Calculated properties

formula & symmetry & system & functional & remark & result & lab value \\
\hline
MgSnBi2 & I-42d & - & r2SCAN+rVV10 & - & atomic volume 37 Å³/atom & - \\
rhombohedral Ba₂NF & R-3m, no. 166 & - & G0W0 from r2SCAN (with r2SCAN's spin-orbit coupling added) & - & calculated min. direct gap (G0W0, incl. SOC) 2.18 eV; lowest direct bandgap relative to the fundamental bandgap (one-shot GW with spin-orbit interaction) 0.00 eV & - \\
orthorhombic GaPd₂Ba & Pmmn, no. 59 & - & G0W0 from r2SCAN & - & hot-electron lifetime at 2 eV (G0W0) 6.0 fs; inelastic mean free path (IMFP) of 2 eV electrons from G₀W₀ 2.9 nm; inelastic mean free path (IMFP) of 5 eV electrons from G₀W₀ 0.8 nm; G0W0 hole lifetime at 2 eV 12.5 fs; inelastic mean free path (IMFP) of 2 eV holes from G₀W₀ 1.8 nm & - \\
cubic Al₅CuS₈ & F-43m, no. 216 & - & a model fitted to full electron-phonon transport (PBEsol, on bands fitted to HSE06's, with spin-orbit coupling) & not converged & peak p-type power factor (PF) 17 μW/(cm K²) & - \\
orthorhombic NiYGe₃ & Cmmm, no. 65 & - & r²SCAN & - & formation energy from the elements -0.6 eV/atom & - \\
orthorhombic In₅Pt₂K & Immm, no. 71 & - & r²SCAN & - & shear modulus 24 GPa; Young's modulus E 63 GPa & - \\
tetragonal Al₂Ag₅Mg & I4/mmm, no. 139 & - & r²SCAN & - & formation energy from the elements -0.1 eV/atom & - \\
monoclinic Bi₃YS₆ & P2₁/m, no. 11 & (100) slab & r2SCAN+rVV10 & - & surface energy σ 0.4 J m⁻² & - \\
cubic Sc₃YO₆ & Ia-3, no. 206 & - & HSE06, on the structure from r2SCANh & - & high-frequency dielectric constant (HSE06) 3.86 & - \\
TiFeSb & F-43m & gap: HSE06, wavelength: 365, period: 100, width: 30, height: 200 & Meep, on r2SCAN+rVV10 & - & polarization extinction ratio (PER) of the wire grid at 365 nm 57.8 dB; wire-grid polarizer transmittance at 365 nm 54 % & - \\
monoclinic In₂KSb₂ & C2/m, no. 12 & - & r2SCAN+rVV10, from the optical spectrum & - & intraband plasma energy ħω_p 3.34 eV & - \\
V2Ni & P42/mnm & - & r²SCAN & - & bulk modulus B_0 215 GPa & - \\
hexagonal SnNa₈O₆ & P6₃cm, no. 185 & - & r²SCAN & - & net spin moment 0.0 Bohr magnetons per atom & - \\
monoclinic ordered Hf₂.₅Zr₀.₅C₂ & C2/m, no. 12 & - & r²SCAN & - & phonon-limited resistivity at 300 K along the most conductive direction (r2SCAN) 46.83 micro-ohm cm & - \\
monoclinic GeTe₂O₆ & P2₁/c, no. 14 & (10-4) slab & r²SCAN & - & surface energy σ 0.8 J m⁻² & - \\
K3Tb(PO4)2 & P21/m & (10-1) surface & r²SCAN & - & surface energy σ 0.5 J m⁻² & - \\
triclinic TaTiSbO₆ & P-1, no. 2 & (001) slab & r²SCAN & - & ionization potential (IP) 6.2 eV & - \\
monoclinic IrSnTe & P2₁/c, no. 14 & (001) slab & r2SCAN+rVV10 & - & surface energy σ 1.2 J m⁻² & - \\
tetragonal Ag₄SbSe₅ & I4/m, no. 87 & - & r2SCAN, from the Fermi surface & - & ⟨ħω_p⟩ 3.71 eV & - \\
monoclinic Cr₃La₂Sr₂SbO₁₂ & C2/m, no. 12 & - & r²SCAN & the magnetic order is undecided & net spin moment 0.1 Bohr magnetons per atom & - \\
rhombohedral Zn₁₇Tm₂ & R-3m, no. 166 & (01-12) slab & r²SCAN & - & surface energy σ 1.3 J m⁻² & - \\
monoclinic Ti₅O₂ & C2/c, no. 15 & (22-1) slab & r²SCAN & - & surface energy σ 2.0 J m⁻² & - \\
trigonal Ca₂TeCl₂ & P-3m1, no. 164 & - & r2SCAN+rVV10 & - & net spin moment 0.0 Bohr magnetons per atom & - \\
rutile-type PdF₂ & - & - & HSE06 & - & formation energy from the elements -1.4 eV/atom & formation enthalpy -495 kJ/mol (at 298 K, by solution calorimetry) \\
nickelskutterudite (NiAs3) & Im-3 & - & r²SCAN & - & net spin moment 0.0 Bohr magnetons per atom & - \\
Ca2BiF & P21/c & - & HSE06 & - & calculated band gap 1.6 eV & - \\
cubic ZrAs & Fm-3m, no. 225 & - & r²SCAN & - & crystal density 6.78 g/cm3; energy above the convex hull of competing phases 65 meV atom⁻¹; atomisation energy per atom 5.55 eV/atom; DOS at the Fermi level 0.50 per eV per atom & - \\
C54 TiSi2 & Fddd & (010) surface & PBEsol & - & WF 4.7 eV & TiSi2 (Fddd): work function 3.95 eV \\
tetragonal Ni₄ErP₂ & P4₂/mnm, no. 136 & - & r²SCAN & 4f moments left out & net spin moment 0.0 Bohr magnetons per atom & - \\
tetragonal BiPt₂Ho₅ & I4/mcm, no. 140 & - & r2SCAN+rVV10 & - & shear modulus 27 GPa; Young's modulus E 71 GPa & - \\
hexagonal Rh₆TmSi₄ & P-6m2, no. 187 & (20-21) slab & r²SCAN & - & surface energy σ 2.0 J m⁻² & - \\
TaNbO4 & C2/m & - & HSE06 & - & atomic volume 13 Å³/atom & - \\